compound  symmetry  system  theory  remark  result  measured
BaSc2Mg  Fm-3m, #225  -  PBEsol  -  ΔEf 0.32 eV/atom  -
KInO2  P63/mmc, #194  -  HSE06  -  ΔEf -1.59 eV/atom  -
Ba4S3Se  Pm-3m  on the lattice of Sr4S3Se  HSE06  -  theoretical lowest direct band-gap energy E_dir 2.551 eV  -
Hf2Cr3Mn  R-3m, #166  +2.4% uniaxial strain along [11-20]  r²SCAN  -  N(E) within ~0.2 eV of EF 0.582 states/eV per atom; strain energy Es 5.320 meV/atom; tension-positive uniaxial stress 4.951 GPa  -
perfluoroethylene  P21/c, #14  -  r²SCAN+D3(BJ)  without LO-TO splitting  ω_max(Γ) 1907 1/cm  -
ordered Si0.5Ge0.5  Amm2, #38  -  PBEsol  without LO-TO splitting  ω_max(Γ) 469 1/cm  Si0.5Ge0.5 (diamond-type random alloy, Fd-3m): highest zone-centre phonon = 490 cm⁻¹ (film, 300 K, Raman scattering)
Pt5GaP  P4/mmm, #123  on the lattice of Pt5SnP  SCAN  -  N(E) within ~0.2 eV of EF 0.201 states/eV per atom  -
NiSn4  Fmmm, #69  -  SOGGA11  -  V/N 24.6 A^3/atom  -
Ag3VS3Se  R3m  -  DSH  -  theoretical lowest direct band-gap energy E_dir 2.965 eV  -
Y4C2SbP  P-6m2, #187  -  PET-OMat-S (machine-learned potential)  -  V/N 21.0 A^3/atom  -
MgYNO  Pmc21, #26  -  HSE06  -  theoretical band gap 2.61 eV  -
Al6As5Sb  P3m1, #156  -1.5% biaxial strain in the (0001) plane  PBEsol  -  V/N 23.4 A^3/atom  -